{"formula": "ordered Ba₀.₇₅Sr₀.₂₅O", "sg": "Amm2", "xc": "GGA-PBEsol", "V/N [Å^3/atom]": 25}
{"formula": "NiSr₂SO₆", "sg": "I4/m", "xc": "GGA-PBEsol", "maximum local spin moment [Bohr magnetons]": 1.523}
{"formula": "Ca8Te3SeH8", "sg": "C2/m", "xc": "r²SCAN", "length of lattice vector a [angstrom]": 11.06, "lattice parameter b [angstrom]": 11.07, "c-axis length [angstrom]": 6.648, "mass per unit volume [g/cm³]": 3.543, "mean nearest-neighbour (NN) spacing [angstrom]": 2.494, "β angle of the conventional unit cell [degrees]": 114.4}
{"formula": "Al₄NiMn₃", "sg": "Fmmm", "xc": "PET-OMat-S (machine-learned potential)", "ΔHf [eV atom⁻¹]": -0.4}
{"formula": "CoIrRe₆", "sg": "P4/mmm", "xc": "OFR2", "DOS near EF (about ±0.2 eV) [states/eV per atom]": 0.804}
{"formula": "bismuth tungsten oxide (Bi₂WO₆)", "sg": "C2/m", "case": "biaxial ε∥ = -3%, (100) plane", "xc": "r²SCAN", "me* [m_e]": 1.72}
{"formula": "BiLiCa", "sg": "P6₃/mmc", "xc": "GGA-PBEsol", "modulus of rigidity (Hill average) [GPa]": 28.08, "Hill Young's modulus EH [GPa]": 66.43, "elastic stiffness coefficient c11 [GPa]": 83.56, "elastic stiffness coefficient c12 [GPa]": 17.50, "elastic stiffness coefficient c13 [GPa]": 20.02, "elastic stiffness coefficient c33 [GPa]": 44.29}
{"formula": "Fe4PtPdNi2", "sg": "Cmmm", "case": "at 10 GPa", "xc": "PET-OMat-S (machine-learned potential)", "V/N [Å^3/atom]": 11}
{"formula": "Tl₆Pd", "sg": "P4/mmm", "xc": "LDA+SOC", "DOS near EF (about ±0.2 eV) [states/eV per atom]": 0.485}
{"formula": "C₆H₈N₈O₈", "sg": "C2/m", "case": "at 3 GPa", "xc": "PBEsol+D3", "theoretical lowest direct bandgap [eV]": 1.276}
{"formula": "C4H5BrClN3", "sg": "P-1", "case": "+3% biaxial strain in the (001) plane", "xc": "PET-OMAD-S+D3(BJ) (machine-learned potential)", "V/N [Å^3/atom]": 12, "lab value": "unstrained C4H5BrClN3 (P-1): volume = 11.97 Å³/atom (158 K, diffraction)"}
{"formula": "AlNi₈Gd₂Ge", "sg": "Immm", "xc": "PET-OMat-S (machine-learned potential)", "frequency of the lowest Γ-point optical mode (negative values denote imaginary frequencies) [cm⁻¹]": 60.43}
{"formula": "Cu₃CaO₄", "sg": "Cmmm", "case": "-1% strain applied along the [010] axis", "xc": "GGA-PBEsol", "DOS near EF (about ±0.2 eV) [states/eV per atom]": 0.325, "spin polarization near the Fermi level [%]": -0.48, "maximum local spin moment [Bohr magnetons]": 0.134}
{"formula": "BiGaTe", "sg": "Pnma", "xc": "HSE", "theoretical energy band gap [eV]": 0.8}
{"formula": "NiSr₂O₃F", "sg": "P4/nmm", "xc": "r²SCAN", "bulk elastic modulus [GPa]": 113}
{"formula": "B2 rhodium aluminide", "sg": "Pm3̄m", "case": "+1.5% biaxial strain in (001), no Poisson relaxation", "xc": "HSE", "theoretical energy band gap [eV]": 0.0}
{"formula": "MnI3", "sg": "P63/mcm", "case": "spins up-down-up-down", "xc": "r2SCAN+rVV10", "maximum local spin moment [Bohr magnetons]": 4.045, "ΔE vs. the calculation with initially parallel spins [meV per Mn atom]": 55.69}
{"formula": "CaSrBa₂Li₄P₄", "sg": "C2/m", "xc": "N12-SX", "theoretical energy band gap [eV]": 1.5}
{"formula": "CdBa₂Ge₂O₇", "sg": "P4̄2₁m", "xc": "HSE", "theoretical energy band gap [eV]": 4.6}
{"formula": "Hf6GeAs2", "sg": "P3", "xc": "PET-MAD-S 1.6 (machine-learned potential)", "bulk elastic modulus [GPa]": 131}
{"formula": "NbPt₂Ge₂", "sg": "I4/mmm", "xc": "r²SCAN", "theoretical energy band gap [eV]": 0.0}
{"formula": "Sn₂MgO₃", "sg": "C2/m", "case": "biaxial ε∥ = -1%, (001) plane", "xc": "rev-vdW-DF2", "V/N [Å^3/atom]": 17}
{"formula": "AlIn₃As₂Sb₂", "sg": "P3m1", "xc": "PET-OMAD-S (machine-learned potential)", "modulus of rigidity (Hill average) [GPa]": 21.57, "Hill Young's modulus EH [GPa]": 56.33, "elastic stiffness coefficient c11 [GPa]": 74.99, "elastic stiffness coefficient c12 [GPa]": 36.18, "elastic stiffness coefficient c13 [GPa]": 29.37, "elastic stiffness coefficient c33 [GPa]": 96.54}
{"formula": "Al7P2As3Sb2", "sg": "R3m", "xc": "PET-MAD-S 1.6+D3(BJ) (machine-learned potential)", "bulk elastic modulus [GPa]": 67}